Computed values

When CsTlOF2 (Cmc2_1, no. 36) is calculated with HSE06, the theoretical least direct gap is 3.91 eV and the density is 6.05 g/cm³.

We ran r²SCAN on InAlSnCl6 (P1, no. 1) and found that its volume is 33 Å³/atom.

We ran r²SCANh on Y2(BO3)Cl3 (P-62m, no. 189) and found that its theoretical band gap is 5.0 eV.

When LaMnFeGe2 (I-4m2) is calculated with r²SCAN, the formation energy is -0.5 eV/atom.

When NaCu3ZrS4 (P-43m, no. 215) is calculated with r²SCAN, the net magnetic moment is 0.0 μB/atom.

When Th2Pd5In4 (R3m) is calculated with r²SCAN, the net magnetic moment is 0.0 μB/atom.

When BaMn2As2 (I4/mmm, no. 139) is calculated with r²SCAN, the density is 5.64 g/cm³, the energy above competing phases is -184 meV/atom and the cohesive energy is 3.84 eV/atom.

We ran r²SCAN on TcMn2C (Pnma, no. 62) and found that its net magnetic moment is 0.0 μB/atom.

When ZrOs2 (P63/mmc) is calculated with PBE, the net magnetic moment is 0.0 μB/atom.

We ran r²SCAN+rVV10 on TiO2 (Pmmn, no. 59) and found that its shear modulus is 59 GPa and its Young's modulus is 145 GPa. As measured, TiO2 (P42/mnm) has a shear modulus of 111.6 GPa (Hill average of measured elastic constants). As measured, TiO2 (phase not stated) has a Young's modulus of 290 GPa (ceramic).

When Li2BaAs2 (I4/mmm, no. 139) is calculated with HSEsol, the volume is 21 Å³/atom.

We ran HSE06 on Li2ScInBr6 (C2/m) and found that its theoretical band gap is 2.2 eV.

We ran r²SCAN+rVV10 on AuInS2 (R-3m, no. 166) and found that its shear modulus is 14.4 GPa and its Young's modulus is 40.5 GPa.

When Li2Mn2PN (P4mm, no. 99) is calculated with r²SCAN+rVV10, the formation energy is -0.6 eV/atom.

When Mn(OH)Cl (P63mc) is calculated with r²SCAN+rVV10, the shear modulus is 22 GPa and the Young's modulus is 58 GPa.

When LuTi5Al3 (P-6m2, no. 187) is calculated with r²SCAN, the volume is 18 Å³/atom.

We ran r²SCAN on GeNb3S6 (P6_3/mcm, no. 193) and found that its volume is 20 Å³/atom. In the lab, it shows a volume of 19.47 Å³/atom (diffraction).

When RbNiF4 (Pmma, no. 51) is calculated with r²SCAN linear response, the Curie-Weiss temperature by linear response is -131 K.

When RbAu(IO3)4 (C2, no. 5) is calculated with r²SCAN+rVV10, the volume is 16 Å³/atom. When it is measured, the volume is 16.34 Å³/atom (293 K, diffraction).

When rhombohedral SnTe is calculated with HSE06, the theoretical band gap is 0.5 eV. Experiment gives SnTe (rock salt, Fm-3m) a band gap of 0.18 eV.

We ran r²SCAN with independent particles and HSE06's gap, at 589 nm on BaHg(CO3)2 (P2_1/c, no. 14) (gap: HSE06, wavelength: 589, thickness: 500) and found that its refractive index at 589 nm, if that lies below the direct gap is 1.71 and its birefringence at 589 nm, if that lies below the direct gap is 0.261.

When RuTcI4Cl2 (C2/m, no. 12) is calculated with HSE06+D3, the net magnetic moment is 0.0 μB/atom.

When CeBC3 (Pbam) is calculated with PBE, the largest atomic moment is 0.49 μB, the magnetisation is 0.13 T, the size of the spin polarisation at Fermi level is 62 % and the lead of parallel spins over the best other order is 3 meV per magnetic atom.

When YHfO2N (P212121) is calculated with r²SCAN, the formation energy is -3.1 eV/atom.